InCdGaF$_{6}$ in No. 149, O$_{F}$ defect, 1 in 18; HSE (remark: doubtful: the result may have an error that comes from the set-up or the analysis); largest spin moment on one atom 0.162 μB
Ag$_{3}$MnF$_{7}$, (010) slab, about 11 Å thick (on the ordered crystal's own axes), with Na for the outermost Ag; r²SCAN; largest spin moment on one atom 2.601 μB
double perovskite La$_{2}$CoPtO$_{6}$; PBEsol+SOC; largest spin moment on one atom 2.380 μB; largest orbital moment on one atom, in size 0.079 μB; vs observed: ordered moment 2.8 μB (monoclinic double perovskite, for Co, 12 K, neutron powder diffraction)
CsLiMnTe$_{2}$ in No. 119; r²SCAN (remark: not the ground state); largest spin moment on one atom 4.554 μB
CoNiCu$_{2}$ in No. 187, (11-20) face, 3.7 Å film; HISS (remark: doubtful: the cells may be in different spin or electronic states, so their differences needn't come from the stated change); largest spin moment on one atom 1.995 μB
Bi2Fe4O9 in Pbam; PBEsol+U (remark: not the ground state); largest spin moment on one atom 4.234 μB; vs observed: ordered moment 3.73 μB (single crystal, for Fe, 15 K, single-crystal neutron diffraction)
Co$_{7}$Ge$_{3}$Si in No. 156, Cu$_{Co}$ defect (next to 6 Co, 2 Ge and 3 Si), 1 in 21; r²SCAN+rVV10; largest spin moment on one atom 1.808 μB
NiCN2 in Cmcm; LDA; largest spin moment on one atom 1.067 μB